Compound & Space group & Case & Theory & Remark & Result & observed \\
\hline
Zr2TiS6 & C2/m, #12 & - & HSE03 & - & calculated E_gap 0.97 eV & - \\
Hf3TiO8 & Amm2 & - & GGA-PBEsol & doubtful & m_e* 1.41 m₀ & - \\
MnCoSb2As2 & Pm, #6 & under 16 GPa pressure & PET-OMat-S (machine-learned potential) & - & volume 16.2 Å³ per atom & - \\
ordered MgSn0.5Si0.5O3 & Cm, #8 & - & AM05 & without LO-TO splitting & maximum zone-center phonon frequency (no LO-TO splitting) 931 cm^-1 & - \\
PbGeO2 & Cm, #8 & - & rev-vdW-DF2 & - & volume 17.3 Å³ per atom & - \\
Zr2SC MAX phase & P63/mmc & - & DFT-LDA & - & density of states within about 0.2 eV of the Fermi energy 0.193 states/eV per atom & - \\
indium (In) & Im-3m, #229 & - & GGA-PBE & - & volume 27.8 Å³ per atom & In (I4/mmm): volume 26.02 Å³/atom (diffraction) \\
WV2ReS8 & P-6m2 & - & PBE+D3(BJ) & - & volume 16.6 Å³ per atom & - \\
ordered Sn0.75Ge0.25O2 & Cmmm, #65 & +2% [010] uniaxial strain, lateral dimensions fixed & HSE06@PBE & - & calculated smallest valence-to-conduction band gap at the same k-point 2.507 eV & - \\
BaFe2P2O8 & P-1, #2 & +2.4% [010] uniaxial strain, lateral dimensions fixed & GGA-PBE & - & magnetic moment 0.62 Bohr magnetons per atom & - \\
ordered Sn0.3Ge0.7 & R3m, #160 & - & GGA-PBE & - & density of states within about 0.2 eV of the Fermi energy 0.117 states/eV per atom & - \\
Zn7S4Se3 & R3m & R3m order with 29% unlike pairs & SevenNet-0+D3(BJ) (machine-learned potential) & - & relative energy vs. the R3m ordering with 14% heteroatomic pairs 0.391 meV per atom & - \\
Ti2AgCu & P4mm, #99 & - & GGA-PBEsol & - & calculated density 7.348 g/cm^3; average nearest-neighbor distance ⟨d_NN⟩ 2.659 Å; a 3.150 Å; c-axis lattice parameter 6.084 Å; ⟨d⟩ from the Ag site to its 14 NNs 2.884 Å & - \\
TiMoN2 & P-3m1, #164 & - & WC & doubtful & density of states within about 0.2 eV of the Fermi energy 0.257 states/eV per atom & - \\
Na5InSe2S2 & P21, #4 & - & GGA-PBEsol & - & volume 24.5 Å³ per atom & - \\
platinum monogermanide (PtGe) & P63/mmc, #194 & - & r²SCAN & - & calculated E_gap 0.00 eV & PtGe (phase not stated): band gap 0 eV (a metal, no gap) \\
wurtzite indium(III) arsenide & - & - & PBE+D3(BJ) & - & bulk modulus B 54 GPa & InAs (zincblende, F-43m): bulk modulus 60 GPa \\
tellurium dioxide (TeO2) & P42/mnm, #136 & - & r²SCAN & - & density of states within about 0.2 eV of the Fermi energy 0.033 states/eV per atom & - \\
ordered Ga0.5Al0.5N & P3m1, #156 & - & PET-OMat-S (machine-learned potential) & - & S-wave velocity of the polycrystalline material 5.038 km/s; Debye temperature from elastic constants 743.0 K & - \\
KCrH3 & Pm-3m, #221 & - & GGA-PBE & - & magnetic moment 0.80 Bohr magnetons per atom & - \\
VGa2 & P6222, #180 & - & MACE-MPA-0 (machine-learned potential) & - & lowest zone-center optical phonon frequency (negative if imaginary) 60.60 cm^-1 & - \\
LiNi2F6 & P42nm, #102 & - & r²SCAN & - & highest spin moment of any atom 2.080 μB & - \\
4H-zinc sulphide & - & relaxed from P63mc & PET-OMAD-S (machine-learned potential) & - & volume 19.2 Å³ per atom & volume 19.81 Å³/atom (4-layer polytype, diffraction) \\
MoReS4 & P-6m2, #187 & - & PBE+D3(BJ) & - & volume 17.0 Å³ per atom & - \\